With SevenNet-l3i5 (machine-learned potential), we obtain for CoNi5In2 (space group I4/mmm) a shear modulus (Hill average) of 54.50 GPa, a Young's modulus (Hill average) of 146.5 GPa, an elastic constant C11 of 243.6 GPa, an elastic constant C12 of 90.92 GPa, an elastic constant C13 of 134.2 GPa and an elastic constant C33 of 201.6 GPa.
With r2SCAN, we obtain for IrCo₅Pt₂ (space group #38) a net magnetic moment of 1.42 μB per atom.
With PBEsol, we obtain for Ni₂Pd₄Cu₃In₃ (space group #156) (at a pressure of 3 GPa) a volume of 14.1 Å³ per atom.
When unstrained Ba2FeMoO6 (Fm-3m) is measured, the ordered moment is 4.1 μB (for Fe, 10 K, neutron powder diffraction). With PBEsol, we obtain for double perovskite barium iron molybdate (space group #225) (biaxially strained by -2.4% in the (110) plane, cell otherwise fixed) a density of states within about 0.2 eV of the Fermi level of 0.171 states/eV per atom, a spin polarisation near the Fermi level of -96.79 %, a largest spin moment on one atom of 3.673 μB, an energy relative to the unstrained cell of 19.28 meV/atom and a mean in-plane stress, positive in tension of -10.21 GPa.
Calculations on SbSeI (antimony selenoiodide) (space group #62) ((001)-plane biaxial strain: +1.5%) with rev-vdW-DF2 yield an energy relative to the unstrained cell of 1.532 meV/atom and a mean in-plane stress, positive in tension of 0.517 GPa.
With PBEsol, we obtain for Be₂Zn₃S₅ (space group #160) (with the lattice vectors of Be₂Zn₃Se₅) a mean electron effective mass of 0.20 electron masses.
Calculations on Ta₃Cr₅ (space group #65) (+3% axial strain in the [010] direction) with vdW-DF2 yield a density of states within about 0.2 eV of the Fermi level of 0.682 states/eV per atom.
With PBEsol, we obtain for Pb4V3O10 (space group I4/mmm) a net magnetic moment of 0.04 μB per atom.
With PET-OMAD-S (machine-learned potential), we obtain for Cu₃In₂Sn (space group #38) (remark: without LO-TO splitting) a highest zone-center phonon frequency of 176 cm⁻¹.
Calculations on Sc6TeO12 (space group R-3) with r2SCAN yield a formation energy of -3.38 eV per atom.
Calculations on Cr (chromium) (space group #229) (sheared by +2.25% between the [001] and [110] axes) with PBEsol yield a density of states within about 0.2 eV of the Fermi level of 0.695 states/eV per atom, a mean Fermi velocity of 5.327 10⁵ m/s, an energy relative to the unstrained cell of 1.715 meV/atom and a shear stress of 2.317 GPa.
With PET-OMat-S (machine-learned potential), we obtain for Mg₈S₅Se₂Te (space group #156) a formation energy of -1.28 eV per atom.
With r2SCAN, we obtain for InGaSSe (space group Pmn21) (-1% biaxial strain in the (001) plane) a volume of 24.0 Å³ per atom.
Calculations on HfTiZrS₃Se₃ (space group #146) with TPSS (remark: doubtful: it includes the strain energy of another functional's geometry) yield a formation energy of -1.40 eV per atom.
Experiment gives BiFeO3 (R3c) a volume of 12.47 Å³/atom (295 K, diffraction). With r²SCAN+rVV10, we obtain for BiFeO₃ (bismuth ferrite) (space group #99) a volume of 12.9 Å³ per atom.
With PBEsol, we obtain for Sc₃CoAg₂ (space group #123) ((001)-plane biaxial strain: +2.25%) a density of states within about 0.2 eV of the Fermi level of 0.860 states/eV per atom, a spin polarisation near the Fermi level of -0.71 %, a largest spin moment on one atom of 0.718 μB, a magnetocrystalline anisotropy (positive for an easy axis) of 0.011 meV/atom, a magnetocrystalline anisotropy per volume (positive for an easy axis) of 0.101 MJ/m³ and an orbital moment of the most magnetic element of 0.045 μB.
With rev-vdW-DF2, we obtain for SnGe₂SSe₅ (space group #8) a formation energy of -0.21 eV per atom.
Calculations on MnFe2MgN (space group P4/mmm) with PBEsol yield a bulk modulus of 198 GPa.
With LDA, we obtain for YZr₈ (space group #191) a density of states within about 0.2 eV of the Fermi level of 0.837 states/eV per atom.
With PBEsol+DMFT, we obtain for CaRhCoP2 (space group I-4m2) a largest lasting moment of a d shell in the paramagnet of 0.380 μB, a largest instantaneous moment of a d shell of 1.407 μB and a mass enhancement of the quasiparticles of 1.474.
Calculations on Fe₈Mn₃Pt₂Ni₃ (space group #38) with SevenNet-0 (machine-learned potential) (remark: doubtful: it relaxed to a cell whose proportions differ from the given one's by over 8%) yield a volume of 11.8 Å³ per atom.
Calculations on δ-U₂Ti with SCAN yield a density of states within about 0.2 eV of the Fermi level of 1.505 states/eV per atom and a mean Fermi velocity of 2.265 10⁵ m/s.
With SOGGA, we obtain for FeAu₉Cu₂ (space group #123) (with the lattice vectors of FePt₉Cu₂) a net magnetic moment of 0.25 μB per atom.
Calculations on AgAlGeS₄ (space group #5) with PBEsol yield a formation energy of -0.54 eV per atom.